rhombohedral RuZrNbN₂ [R3m] / DFT-r2SCAN / crystal density: 8.344 g/cm^3 / average nearest-neighbour interatomic distance: 2.142 Å / a: 3.135 Å / c-axis length: 21.98 Å / average of the 3 shortest interatomic distances from the Ru site: 2.019 Å
trigonal Pb₅CdSeTe₅ [P3m1], (0001)-plane biaxial strain: -2.4% / DFT-PBEsol / E(ε) − E(0): 7.482 meV per atom / avg. in-plane stress (+ = tension): -1.603 GPa
rhombohedral HfV₂C₂ [R3̄m], +3% uniaxial deformation along [112̄0] / PET-OMAD-S (machine-learned potential) / mean atomic volume: 11 A^3/atom
Mg4CdZnS6 [P2/m], at 4 GPa / DFT-PBEsol / orientationally averaged effective hole mass (harmonic average): 0.708 m_0
tetragonal MoCo₂Al₃ [P4/mmm] / DFT-PBEsol / mean atomic volume: 12 A^3/atom
trigonal dizirconium carbide [P3̄m1] / DFT-HSE06 / density of electronic states g(E) within roughly 0.2 eV on either side of the Fermi level: 0.376 states/eV per atom / Fermi velocity averaged over the Fermi surface: 4.737 10⁵ m/s
wolframite-type MgWO4 [P2/c], +1% biaxial strain in the (001) plane / M06-SX / computed minimum vertical band gap: 5.650 eV; vs experiment: unstrained MgWO4 (wolframite, monoclinic, P2/c): band gap = 4.06 eV
rhombohedral LaSn₂BiO₆ [R3̄], +1% uniaxial deformation along [112̄0] / DFT-r2SCAN / electron effective mass m*: 0.83 m_0
AlB6N7 [R3] / GFN1-xTB (tight binding) / mean atomic volume: 10 A^3/atom
hexagonal YTlSeTe [P6̄m2] / DFT-r2SCAN / bulk modulus B: 38 GPa
Sn2Ge3O8 [C2/m] / mBJ / computed minimum vertical band gap: 4.525 eV
rhombohedral Sn₅SiN₈ [R3̄m] / DFT-r2SCAN / crystal density: 7.036 g/cm^3 / average nearest-neighbour interatomic distance: 2.032 Å / a: 6.265 Å / c-axis length: 15.28 Å / average of the 6 shortest interatomic distances from the Si site: 1.992 Å
C34H26 [P-1], at 0.5 GPa / HSE06+D3(BJ) / computed electronic band gap: 2.3 eV
AlAsO4 [Cmcm] / DFT-r2SCAN / E_f: -2.2 eV per atom; vs experiment: AlAsO4 (P3121): formation enthalpy = -1431.1 kJ/mol (298.15 K)
orthorhombic Ag₂SiSeTe₂ [Cmc2₁], (100)-plane biaxial strain: +0.8% / DFT-r2SCAN / a: 13.01 Å / unit-cell parameter b: 7.565 Å / c-axis length: 6.962 Å / crystal density: 5.602 g/cm^3 / average nearest-neighbour interatomic distance: 2.514 Å / minimum first-shell coordination distance d_min of Si: 2.362 Å
cubic Y₂V₂O₇ [Fd3̄m], (111)-plane biaxial strain: +0.75% / DFT-HSE06 / largest on-site spin moment: 1.009 Bohr magnetons
rhombohedral LaY₂B₆ [R3̄m] / mBEEF / mean atomic volume: 13 A^3/atom
Ti2Se3Te [P-6m2], -2.4% uniaxial strain along [0001] / rev-vdW-DF2 / density of electronic states g(E) within roughly 0.4 eV on either side of the Fermi level: 0.671 states/eV per atom / σ (uniaxial, tension positive): -1.165 GPa
rhombohedral Rb₂CaSe₂O₈ [R3̄m], (0001) biaxial strain, ε∥ = -2.25%, ε⊥ = 0 / DFT-PBEsol / electron effective mass m*: 0.50 m_0
orthorhombic Ag₂Zn₅Al [Pbam], (010)-plane biaxial strain: +1% / SevenNet-l3i5 (machine-learned potential) / mean atomic volume: 16 A^3/atom
La4AsSe3 [R-3m] / DFT-PBEsol / E_f: -1.9 eV per atom
monoclinic C₁₄H₁₄Cl₂N₂O₄Pt [C2/c] / DFT (LDA) / computed minimum vertical band gap: 1.923 eV
orthorhombic ScGa₂YN₄ [Pmm2] / DFT-HSE06 / computed minimum vertical band gap: 3.259 eV
trigonal ZrW₃S₅Te₃ [P3m1] / HSE06+D3(BJ) (remark: doubtful: it includes the strain energy of another functional's geometry) / E_f: -0.7 eV per atom
monoclinic Cd₄ZnSeTe₄ [Cm] / MS-PBEl (remark: doubtful: it includes the strain energy of another functional's geometry) / E_f: -0.5 eV per atom
tetragonal CoIn₂S₄ [I4̄] / MACE-MPA-0 (machine-learned potential) / lowest ω_opt(Γ) (< 0 if imaginary): 81.67 cm⁻¹
cubic Co₂GaGe [Fm3̄m] / DFT (LDA) / net magnetization: 0.2 μB per atom
triclinic C₂₀H₂₄N₄O₁₀ [P1̄], external pressure of 1.5 GPa / HSE06+D3 / computed electronic band gap: 3.1 eV
tetragonal Fe₂NiB [I4̄], uniaxially strained by +1% along [001], zero transverse strain / DFT-HSE06 / computed electronic band gap: 0.0 eV
tetragonal MgAg₂ZrSe₄ [I4̄] / DFT-r2SCAN / E_f: -0.9 eV per atom
Ga5Al2N7 [Imm2], Imm2 order with 43% unlike pairs / DFT-PBEsol / computed electronic band gap: 2.2 eV
triclinic AlBrI₂ [P1̄], external pressure of 8 GPa / SCAN0 / computed minimum vertical band gap: 2.748 eV